Computed values

crystal & space group & case & observed & functional & remark & volume [Å³ per atom] \\
\hline
Cd3HgSe3Te & #156 & - & - & DFT (r2SCAN) & - & 30.5 \\
Co3AgAl3 & I4mm & - & - & PET-OMat-S (machine-learned potential) & - & 13.7 \\
In2MgSSeTe2 & #7 & - & - & MACE-MPA-0+D3(BJ) (machine-learned potential) & - & 30.7 \\
Hf5Fe4Ga & P4/mmm & - & - & DFT-PBEsol & - & 15.4 \\
Mo3PtS7Te & #6 & [100] axis strained uniaxially by -1.2% & - & r2SCAN+D3(BJ) & - & 19.7 \\
C4H4S2 & P21 & - & - & r2SCAN+D3(BJ)-ATM & - & 14.2 \\
Al2TeSe & P-3m1 & - & - & DFT (LDA) & - & 26.9 \\
SSeSn6Te4 & #8 & - & - & DFT (r2SCAN) & - & 31.1 \\
AuCd2Zn3 & #166 & (0001) biaxial strain, ε = +1% & - & DFT (r2SCAN) & - & 17.3 \\
W2Rh2CoAl5 & P1 & P1 order & - & DFT (r2SCAN) & - & 13.8 \\
HfNb3Si2C6 & P3m1 & - & - & DFT-PBEsol & - & 13.0 \\
S4Se2TiZr2 & #156 & - & - & r2SCAN+D3(BJ) & - & 22.4 \\
CdSb2Sr2 & #36 & - & - & MACE-MPA-0 (machine-learned potential) & - & 33.8 \\
KO8P3 & #12 & - & - & DFT (r2SCAN) & - & 12.2 \\
AlGa & #63 & - & - & WC & - & 18.3 \\
FeGeRuTi & #216 & - & - & MACE-MPA-0 (machine-learned potential) & - & 13.1 \\
HgMgSe3Zn & #44 & - & - & DFT (LDA) & - & 25.4 \\
Ta3V3In2 & I4mm & - & - & DFT-PBEsol & - & 16.8 \\
CaIn5O8 & #216 & - & - & DFT (r2SCAN) & - & 14.3 \\
Ge4MnS5 & #79 & nonmagnetic calculation & - & rev-vdW-DF2 & - & 18.8 \\
Ag4Al3La & #166 & - & - & PET-OMat-S (machine-learned potential) & - & 20.0 \\
MoPt2-type Ni2V & - & - & volume = 11.57 Å³/atom (diffraction) & DFT-PBEsol & - & 11.0 \\
Zr3Bi2Ga & Cmcm & - & - & DFT-PBEsol & - & 23.1 \\
AgAl7 & #225 & - & - & DFT (r2SCAN) & - & 16.1 \\
ZnN6 & C2 & - & - & DFT-PBEsol & - & 14.0 \\
AgPt2 & #139 & - & - & DFT-PBEsol & doubtful: it relaxed to a cell whose proportions differ from the given one's by over 8% & 15.5 \\
Cu2KO4P & #121 & - & - & DFT-PBEsol & - & 11.9 \\
AgCoCuSn & #47 & - & - & LAK & - & 15.9 \\
KBaAs & F-43m & - & - & hybrid DFT (HSE06) & - & 39.7 \\
As4Sn3 & #215 & - & - & MACE-MPA-0+D3(BJ) (machine-learned potential) & - & 27.8 \\
NbCu2 & Fd-3m & - & - & DFT (r2SCAN) & - & 13.7 \\
CaF6Sn & #225 & - & - & PET-OMat-S (machine-learned potential) & - & 19.4 \\